Benchmark for RbCe(SO4)2·H2O (P21/c)

Volume. Measurements give 13.59 Å³/atom (296 K, diffraction). Calculations give 13.57 Å³/atom with r2SCAN+U.